According to HSE06@PBE, GeBr4 in P21/c has a calculated bandgap energy of 4.17 eV.

According to DFT-r2SCAN, Cs2TaCl6 in No. 225 has a calculated bandgap energy of 0.00 eV.

According to HSE06@PBE, wurtzite ZnS in P63mc has a calculated bandgap energy of 3.46 eV. In the lab, it shows a band gap of 3.91 eV (2H, 2 K, gap at Gamma).

At the DFT (LDA) level, S in P3121 (remark: doubtful: it relaxed to a cell whose proportions differ from the given one's by over 8%) shows a calculated bandgap energy of 1.21 eV. Measurements on S (Fddd) find a band gap of 2.65 eV (298 K).

At the PBEsol+D3 level, TlGaPAs in No. 25 (lattice fixed to that of TlInPAs) shows a calculated bandgap energy of 0.00 eV.

At the DFT-PBE level, LaLuS3 in P21/m shows a calculated bandgap energy of 1.89 eV.

At the PBE0@PBE level, CdZnSn2O6 in No. 146 ((0001) biaxial strain, ε = +0.5%) shows a calculated bandgap energy of 3.31 eV.

At the DFT-PBE level, In2AlP2Sb in No. 119 ((001) biaxial strain, ε = +0.75%) shows a calculated bandgap energy of 0.25 eV.

At the DFT-PBEsol level, ZrSn3S8 in R-3m shows a calculated bandgap energy of 0.57 eV.

According to DFT-PBE, In3GaAs3Sb in No. 25 (lattice fixed to that of In3GaP3Sb) has a calculated bandgap energy of 0.00 eV.

At the GW (G0W0 from PBE) level, 2H-tungsten diselenide (under 0.5 GPa pressure) shows a calculated bandgap energy of 1.19 eV. When WSe2 (P63/mmc) at ambient pressure is measured, the band gap is 1.16 eV (single crystal, indirect, photocurrent spectroscopy).

At the DFT (LDA) level, ScInGa2O6 in No. 146 ((0001) biaxial strain, ε = -1.5%) shows a calculated bandgap energy of 3.11 eV.

At the HSE06@PBE level, GaAl3N4 in No. 6 ((001) biaxial strain, ε = +0.75%) shows a calculated bandgap energy of 4.82 eV. When Al0.75Ga0.25N (alloy, wurtzite, P63mc) is measured, the band gap is 5.25 eV (film, 300 K, deep-UV photoluminescence).

At the PW91 level, Sb2S3 in R-3m (-0.75% biaxial strain in the (0001) plane) shows a calculated bandgap energy of 0.24 eV. Experimentally, unstrained Sb2S3 (orthorhombic) has a band gap of 1.7 eV (0 K, approximate).

According to DFT-HSE06, RbBr in Fm-3m (on the lattice of KBr) has a calculated bandgap energy of 5.70 eV. Experimentally, unstrained RbBr (rock salt, Fm-3m) has a band gap of 7.2 eV (mostly low-temperature values).

According to DFT-HSE06, tin ditelluride in No. 186 has a calculated bandgap energy of 0.00 eV.